Crystal  Symmetry  Case  Method  Remark  Result  expt.
Ba3ZnO4  I-43d  -  r2SCAN meta-GGA  -  average surface energy of the equilibrium crystal shape 0.37 J m-2; flatness of the equilibrium crystal shape 1; elongation of the equilibrium crystal shape 1; formation energy of a 5 nm nanoparticle -2.343 eV/atom  -
HgSc2Hf2N3  P63/mmc  (0001) surface  DFT-LDA  -  surface formation energy 2.03 J m-2  -
IrB2H  P2/c  -  r2SCAN meta-GGA  -  shear modulus 33 GPa; Young's modulus (Y) 82 GPa  -
Cu3Ta7O19  P63/m  -  DFT (PBEsol)  -  theoretical density 8.66 g cm⁻³; formation energy with respect to competing phases 17 meV/atom  -
hexagonal Hf5 K1 N8 Ta2  P-6m2  -  r2SCAN meta-GGA  -  net magnetization 0.00 Bohr magnetons per atom  -
BaAc7Sb5Te2Se  P4/mmm  -  r2SCAN+rVV10  -  formation energy -1.69 eV/atom  -
monoclinic F3 H3 Hg2 O2  P21  -  r2SCAN+rVV10  -  net magnetization 0.00 Bohr magnetons per atom  -
tetragonal ordered Mg0.8Hg0.2S  I-4  -  r2SCAN meta-GGA  -  shear modulus 20 GPa; Young's modulus (Y) 53 GPa  -
enargite Cu3AsS4  -  -  r2SCANh  -  theoretical band-gap energy 0.97 eV  band gap = 1.28 eV (enargite)
tetragonal GeO2  -  -  HSE06 hybrid DFT  -  theoretical Eg^dir 3.74 eV; theoretical band-gap energy (incl. SOC) 3.74 eV  band gap = 4.68 eV (rutile), band gap = 4.6 eV (rutile, single crystal, spectroscopic ellipsometry)
rhombohedral ordered CdTe0.5Se0.5  R3m  start: r²SCAN  G₀W₀@r2SCAN  -  lowest direct QP gap from one-shot GW starting from r2SCAN 1.30 eV; difference between the direct and fundamental band gaps (G0W0 from r2SCAN) 0.00 eV  -
orthorhombic Cs3 S4 Sb1  Pnma  -  HSE06 hybrid DFT  -  theoretical band-gap energy 3.41 eV  -
monoclinic Bi1 Cl2 Cu1 F2  C2/c  -  r2SCAN meta-GGA  -  formation energy -1.50 eV/atom  -
tetragonal Bi2 Mg1 O4  P42/mbc  Pb_Bi defect  the study of a defect (r2SCAN, along one configuration coordinate)  -  HR factor of the defect 24.6  -
monoclinic F32 Ge6 Mo1 Pb1 Ti4  Pm  -  r2SCAN+U+rVV10  -  theoretical density 3.92 g cm⁻³; formation energy with respect to competing phases 69 meV/atom  -
tetragonal Au2 Nb2 Re1 Ru1  P4mm  -  r2SCAN meta-GGA  -  net magnetization 0.00 Bohr magnetons per atom  -
rhombohedral Li2 Mo3 Se4  R-3  -  r2SCAN meta-GGA  -  volume per atom 18.9 Å³ per atom  -
tetragonal B5 Ba10 Cu1 N12  P4/mmm  -  r2SCAN meta-GGA  -  volume per atom 19.9 Å³ per atom  -
tetragonal As5 Ba2 K1 Mg1 Mn4  P4mm  -  HSE06 hybrid DFT  -  theoretical Eg^dir 1.13 eV  -
Ir6BeGa4Si  P4mm  (106) surface  r2SCAN meta-GGA  -  surface formation energy 1.39 J m-2  -
Ba3In(BO3)3  R-3  -  HSE06 hybrid DFT  -  theoretical Eg^dir 5.61 eV; theoretical band-gap energy (incl. SOC) 5.44 eV; theoretical density 5.26 g cm⁻³; formation energy with respect to competing phases -19 meV/atom  -
orthorhombic Mg3 S2 Se1  Immm  -  r2SCAN meta-GGA  -  electronic dielectric permittivity εel (r2SCAN meta-GGA) 5.18  -
hexagonal Ga1 Tb2 Tc3  P63/mmc  -  r2SCAN meta-GGA  4f moments left out  net magnetization 0.00 Bohr magnetons per atom  -
tetragonal Al2 Cs1 Ir5 Ni1 Sc6 Te2  P-4m2  -  r2SCAN meta-GGA  -  bulk modulus B0 65 GPa  -